Computed values

With DFT-PBEsol, we obtain for HfFePtSi2 [I-4m2] an average volume per atom of 14.3 A^3/atom.

Calculations on ordered Sn0.75Si0.25SSe [P2/m] (-0.75% biaxial strain in the (100) plane) with HSE06+D3 yield an average volume per atom of 23.9 A^3/atom.

With DFT-HSE06, we obtain for bismuth niobate [Cmc2_1] (+0.75% biaxial strain in the (001) plane) an average volume per atom of 14.0 A^3/atom. In the lab, unstrained BiNbO4 (P-1) shows a volume of 13.55 Å³/atom (diffraction).

Calculations on TlLi2BiCl6 [R-3] (at 1 GPa) with DFT-r2SCAN yield an average volume per atom of 27.6 A^3/atom.

With HSE06+D3(BJ), we obtain for SbAsTe3 [C2/m] an average volume per atom of 28.3 A^3/atom.

Calculations on CSc2 [P-3m1] with DFT-r2SCAN yield an average volume per atom of 18.1 A^3/atom.

Calculations on L10 FePt [P4/mmm] with SCAN+rVV10 yield an average volume per atom of 13.4 A^3/atom. In experiments on FePt (P4/mmm), the volume is 13.70 Å³/atom (diffraction).

With OFR2, we obtain for NbMnIrAl [F-43m] an average volume per atom of 13.9 A^3/atom.

Calculations on ordered PbGe0.75Sn0.25 [Cmm2] (+1% biaxial strain in the (100) plane) with DFT-r2SCAN yield an average volume per atom of 33.8 A^3/atom.

With DFT-HSE06, we obtain for Mo2TaC2 [R-3m] an average volume per atom of 11.8 A^3/atom.

With HSE06+D3, we obtain for SnPtSSe3 [Pm] an average volume per atom of 22.9 A^3/atom.

Calculations on Cd2Cu2Ba2Te5 [P1] (at 1 GPa) with DFT-PBEsol yield an average volume per atom of 29.4 A^3/atom.

With BEEF-vdW, we obtain for Al4HgCaGe2 [R-3m] an average volume per atom of 21.8 A^3/atom.

With r2SCAN+rVV10, we obtain for MnS6F2 [C2/m] (spins ferromagnetic) an average volume per atom of 18.4 A^3/atom.

Calculations on Fe3B2 [P4/mbm] (at 1.5 GPa) with PET-OMat-S (machine-learned potential) yield an average volume per atom of 8.6 A^3/atom.

Calculations on C4H6Cl10Si4 [P-1] (at 8 GPa) with HSE06+D3(BJ) yield an average volume per atom of 13.8 A^3/atom. In the lab, C4H6Cl10Si4 (P-1) at ambient pressure shows a volume of 18.94 Å³/atom (293 K, diffraction).